Q: What does DFT (LDA) give for cubic ScAuGe (space group F-43m, No. 216) (+1.6% axial strain along [111] at fixed cross-section)?
A: The energy relative to the unstrained cell is 3.010 meV/atom and the uniaxial stress, positive in tension is 3.142 GPa.

Q: What does vdW-DF-cx give for hexagonal Ni3InSn2 (space group P6/mmm, No. 191)?
A: The volume is 17.3 Å³ per atom.

Q: What does DFT-HSE06 give for orthorhombic Ga5N2As3 (space group Imm2, No. 44)?
A: The volume is 17.5 Å³ per atom.

Task: estimate the DFT-PBEsol result for Heusler FeCo2Ge.
Answer: formation energy -0.18 eV per atom
In experiments on FeCo2Ge (Fm-3m), the formation enthalpy is -46 kJ/mol (give or take 0.022, at 298 K, by direct synthesis calorimetry).

Q: What does DFT-PBEsol give for hexagonal Ti6AuTe2 (space group P-62m, No. 189)?
A: The bulk modulus is 131 GPa.

Q: What does DFT-r2SCAN give for tetragonal Cu2ZnZrSe4 (space group I-4, No. 82)?
A: The mean electron effective mass is 0.59 electron masses.

Task: estimate the DFT-HSE06 result for orthorhombic Ba3CaTe4 (space group Cmmm, No. 65).
Answer: formation energy -1.97 eV per atom

Task: estimate the DFT (LDA) result for rhombohedral ScAlO3 (space group R3c, No. 161).
Answer: formation energy -3.67 eV per atom

Q: What does DFT-r2SCAN give for rhombohedral HgGaSe2 (space group R-3m, No. 166)?
A: The formation energy is -0.33 eV per atom.

Task: estimate the DFT-r2SCAN result for NiPtPd8Bi2 (space group C2/m) (at 1.5 GPa).
Answer: lowest optical phonon at the zone centre (negative if imaginary) 68.71 cm⁻¹

Task: estimate the DFT-HSE06 result for cubic NbCo4Al (space group F-43m, No. 216) (uniaxial strain ε = +0.75% along [001]).
Answer: lowest optical phonon at the zone centre (negative if imaginary) -38.36 cm⁻¹

Q: What does PET-MAD-S 1.6 (machine-learned potential) give for BaCaMg2Au4Sn2 (space group C222)?
A: The formation energy is -0.65 eV per atom.

Task: estimate the EAM (force field) result for L1₂-ordered Pd3Ag.
Answer: volume 15.2 Å³ per atom

Task: estimate the DFT-HSE06 result for triclinic TlPS2TeSe (space group P1, No. 1).
Answer: computed band gap 1.53 eV

Q: What does DFT-r2SCAN give for In2CuGa3O6 (space group C2/m) (+1.5% biaxial strain in the (001) plane)?
A: The lattice constant a is 5.228 Å, the lattice constant b is 9.028 Å, the lattice constant c is 6.550 Å, the density is 6.662 g/cm³, the mean distance to the nearest neighbour is 2.015 Å and the shortest distance from O to its first shell of neighbours is 1.956 Å.

Q: What does AM05 give for tetragonal BaSrSn2N4 (space group I-4, No. 82) (remark: doubtful)?
A: The mean electronic relative permittivity is 6.612 and the long-wavelength refractive index (mean over directions) is 2.571.

Q: What does r²SCAN+D3(BJ) give for rhombohedral TaS2 (space group R-3m, No. 166) (-2.4% equibiaxial strain in (0001), other strain components zero) (remark: without LO-TO splitting)?
A: The highest zone-center phonon frequency is 393 cm⁻¹.
In the lab, unstrained TaS2 (2H, P63/mmc) shows a highest zone-centre phonon of 400 cm⁻¹ (Raman spectroscopy).

Task: estimate the PET-OMat-S (machine-learned potential) result for cubic KNa2Sb (space group Fm-3m, No. 225).
Answer: formation energy -0.43 eV per atom

Task: estimate the DFT-r2SCAN result for tetragonal SrAg2PbS4 (space group I-42m, No. 121) (uniaxial strain ε = +1.5% along [100]).
Answer: volume 23.9 Å³ per atom

Q: What does DFT-PBEsol give for InGa3P4 (space group R3m) (on the lattice of InGa3As4) (remark: without LO-TO splitting)?
A: The highest zone-center phonon frequency is 328 cm⁻¹.

Q: What does rev-vdW-DF2 give for monoclinic Ag2ZnSiSe2S2 (space group Pc, No. 7) (remark: doubtful: it includes the strain energy of another functional's geometry)?
A: The formation energy is -0.44 eV per atom.

Q: What does PBEsol+D3(BJ) give for GaAl2BSb4 (space group R3m)?
A: The volume is 25.5 Å³ per atom.

Q: What does mBEEF give for K2SnHfSe4 (space group P2/m)?
A: The volume is 28.5 Å³ per atom.

Task: estimate the r²SCAN+D3(BJ) result for monoclinic Bi4Se4I3Br (space group Cm, No. 8).
Answer: volume 35.2 Å³ per atom